tetragonal magnesium sulfide (No. 136) by LDA → calculated band gap 3.29 eV
wurtzite cadmium sulfide (No. 186), (101̄0) facet, 14.3 Å film by PBE0@PBE → calculated band gap 3.00 eV [measured: bulk CdS (P63mc): band gap 2.5 eV]
trigonal Si₂GeSn (No. 156), (112̄0) facet, 8.2 Å film, hydrogen-capped by HSE06 → calculated band gap 2.03 eV
hexagonal indium bismuthide (No. 194) by PBEsol → calculated band gap 0.00 eV